Computed values

- alpha-Li2O, +2.4% biaxial strain in the (110) plane: HSE06 calculated band gap 6.50 eV [experiment: unstrained Li2O (Fm-3m): band gap = 8.0 eV]
- Pd: HISS calculated band gap 0.00 eV [experiment: band gap = 0 eV (a metal, no gap)]